Crystal	Symmetry	Case	Theory	Remark	Result	experiment
Li<sub>2</sub>TiCrS<sub>4</sub>	P2/m, no. 10	-	r²SCAN	without LO-TO splitting	highest zone-center phonon frequency 360 cm-1	-
CaMoSe4	I41/a	-	PET-OMat-S (machine-learned potential)	-	shear modulus (Hill average) 8.69 GPa; Young's modulus (Hill average) 23.88 GPa; elastic constant C11 51.78 GPa; elastic constant C12 27.28 GPa; elastic constant C13 25.44 GPa; elastic constant C33 33.41 GPa	-
Ga<sub>2</sub>BAs<sub>3</sub>	Imm2, no. 44	-	HISS	-	calculated smallest direct gap 2.011 eV	-
Ti<sub>4</sub>CuHg<sub>3</sub>	I4/mmm, no. 139	-	MACE-MPA-0 (machine-learned potential)	-	formation energy 0.0 eV/atom	-
LiLuC2O6	R-3	+2.4% uniaxial strain along [0001]	CAM-B3LYP	-	calculated band gap 9.9 eV	-
Ba<sub>2</sub>PdH<sub>4</sub>	I4/mmm, no. 139	-	HSE	-	calculated band gap 2.1 eV	-
BaSr<sub>3</sub>Ni<sub>4</sub>Si<sub>4</sub>	I4mm, no. 107	-	PET-OMAD-S (machine-learned potential)	-	lowest optical phonon at the zone centre (negative if imaginary) 81.27 cm⁻¹	-
Sr<sub>2</sub>ScNbO<sub>6</sub>	C2/m, no. 12	sheared by +2.4% between the [001] and [010] axes	r²SCAN	-	static dielectric constant 40	-
TaMoCN	Pmn2<sub>1</sub>, no. 31	in the unit cell of TaNbCN	r²SCAN	-	phonon-limited resistivity at 300 K 59 μΩ cm	-
Ag<sub>2</sub>CdSnSTe<sub>3</sub>	Cm, no. 8	-	GGA-PBEsol	-	formation energy -0.2 eV/atom	-
HfCu<sub>4</sub>Al	F-43m, no. 216	-	MACE-MPA-0 (machine-learned potential)	-	longitudinal speed of sound in a polycrystal 4.642 km/s; transverse speed of sound in a polycrystal 2.228 km/s; elastic Debye temperature 312.1 K	-
ordered ZnSe<sub>0.5</sub>Te<sub>0.5</sub>	P-4m2, no. 115	uniaxially strained by +1% along [001]	r²SCAN	-	lattice constant a 4.157 Å; lattice constant c 5.933 Å; density 5.464 g/cm³; mean distance to the nearest neighbour 2.524 Å; shortest distance from Te to its first shell of neighbours 2.616 Å; longest distance from Te to its first shell of neighbours 2.616 Å	-
hexagonal close-packed Pd	-	-	DFT-LDA	doubtful	mean Fermi velocity 2.422 10⁵ m/s	-
HfTaW	Imma	-	PET-MAD-S 1.6 (machine-learned potential)	-	bulk modulus 181 GPa	-
CsLi2CeCl6	R-3	-	GGA-PBEsol	-	shear modulus (Hill average) 6.81 GPa; Young's modulus (Hill average) 17.69 GPa; largest spin moment on one atom 0.973 μB; Poisson's ratio (Hill average) 0.299; longitudinal speed of sound in a polycrystal 2.996 km/s; transverse speed of sound in a polycrystal 1.603 km/s	-
Pt<sub>5</sub>Ag<sub>3</sub>	R-3m, no. 166	-	optB88-vdW	-	formation energy 0.0 eV/atom	-
LiVCoAl	F-43m, no. 216	+1.2% biaxial strain parallel to (001)	vdW-DF-cx	without LO-TO splitting	highest zone-center phonon frequency 507 cm-1	-
ZnSiS3	R-3	-	HSE	-	formation energy -0.6 eV/atom	-
PbBr<sub>2</sub>	P3m1, no. 156	-	MS2	-	calculated smallest direct gap 2.802 eV	PbBr2 (Pnma): band gap = 4.1 eV (8 K, two-photon excitation spectroscopy)
Sr<sub>2</sub>AgGa	P4/mmm, no. 123	-	SG4	doubtful	density of states within about 0.2 eV of the Fermi level 0.680 states/eV per atom; mean Fermi velocity 4.197 10⁵ m/s	-
SiC	Imm2, no. 44	-0.8% biaxial strain parallel to (100)	LC-ωPBE	-	calculated band gap 6.4 eV	unstrained SiC (4H, P63mc): band gap = 3.2 eV (300 K)
Al<sub>3</sub>As<sub>2</sub>Sb	P3m1, no. 156	-	DFT-LDA	doubtful: it includes the strain energy of another functional's geometry	formation energy -0.3 eV/atom	-
CaRhZn<sub>2</sub>	R3m, no. 160	-	HSE	without LO-TO splitting	highest zone-center phonon frequency 229 cm-1	-
Ag2CdGeSeTe3	Cm	-	GGA-PBEsol	-	volume 30 Å³/atom	-